Computed values

Task: estimate the DFT (r2SCAN) result for B27 iron monoboride.
Answer: electronic DOS in a window of about ±0.2 eV centered on the Fermi energy 0.569 states/eV per atom, electron spin polarization in an energy window around E$_{F}$ -40.36 % and largest local magnetic moment (spin contribution) 1.997 μB
Experiment gives it an ordered moment of 1.1 μB (for Fe, 4 K, magnetisation).

Q: What does DFT-PBEsol give for a Bi dopant on a Sn site (next to 1 Ge and 3 Si) in Sn$_{2}$Ge$_{3}$Si$_{3}$ (#156) (site fraction 1/8)?
A: The computed occupied-unoccupied gap is 0.000 eV.

Task: estimate the r2SCAN+rVV10 result for SnGeSeTe(11$\bar{2}$0) (#160) (19.1 Å thick film).
Answer: ionisation energy 4.8 eV

Q: What does PBE+D3(BJ) give for a nanosheet of molybdenum rhenium sulfide (MoReS$_{4}$) (#6) (1-layer-thick film)?
A: The electronic DOS in a window of about ±0.2 eV centered on the Fermi energy is 0.510 states/eV per atom.

Task: estimate the DFT-PBE result for the (100) surface of GaPO$_{4}$ (gallium(III) phosphate) (#82) (10.0 Å thick film).
Answer: mean nearest-neighbor separation 1.595 Å, slab thickness d between the centres of the outermost atoms 9.346 Å and minimum interatomic distance 1.465 Å

Task: estimate the r2SCAN+D3(BJ) result for a nanosheet of MoSSe (#164) (2-layer slab).
Answer: mean nearest-neighbor separation 2.446 Å, out-of-plane distance between the outermost atoms 9.579 Å and average interlayer spacing 6.365 Å

Task: estimate the DFT-PBEsol result for the neutral N self-interstitial in Hf$_{2}$Zr$_{2}$C$_{3}$N (#166) (32-atom supercell).
Answer: electronic DOS in a window of about ±0.4 eV centered on the Fermi energy 0.167 states/eV per atom

Task: estimate the DFT-PBEsol result for HfC (hafnium(IV) carbide) (#194).
Answer: electronic DOS in a window of about ±0.4 eV centered on the Fermi energy 0.100 states/eV per atom

Task: estimate the DFT (r2SCAN) result for Ti$_{2}$Pt$_{2}$GeSi (#160).
Answer: unit cell dimension a 4.175 Å and unit cell dimension c 20.48 Å

Q: What does DFT-PBEsol give for intermetallic IrPtCoAl$_{3}$(110) (#99) (8.1 Å thick film)?
A: The mean nearest-neighbor separation is 2.503 Å, the slab thickness d between the centres of the outermost atoms is 6.377 Å and the minimum interatomic distance is 2.371 Å.

Task: estimate the DFT-PBE result for orthorhombic nickel monogermanide(001) (8.6 Å thick film).
Answer: electronic DOS in a window of about ±0.2 eV centered on the Fermi energy 0.488 states/eV per atom

Task: estimate the DFT-PBEsol result for yttrium iron cobalt boride (Y$_{2}$Fe$_{3}$CoB$_{4}$) (#21).
Answer: magnetic moment 0.1 μB/atom

Task: estimate the DFT (LDA) result for a neutral Ge vacancy in GeSb2Se2Te2 (R3m) (28-atom cell) (remark: doubtful).
Answer: total spin moment per cell 0.195 μB and largest local magnetic moment (spin contribution) 0.033 μB

Q: What does SevenNet-l3i5+D3(BJ) (machine-learned potential) give for an Au dopant on a Fe site in L21 TaFe$_{2}$Al (site fraction 1/16)?
A: The substitution energy E$_{sub}$ is 1.3 eV.

Q: What does DFT (LDA) give for intermetallic Ni$_{2}$Cu$_{3}$(100) (#12) (7.2 Å thick film) (remark: doubtful: it includes the strain energy of another functional's geometry)?
A: The surface energy per unit area is 3.1 J m-2.

Q: What does DFT (r2SCAN) give for Na2Mn3O7 (P-1)?
A: The largest local magnetic moment (spin contribution) is 2.844 μB.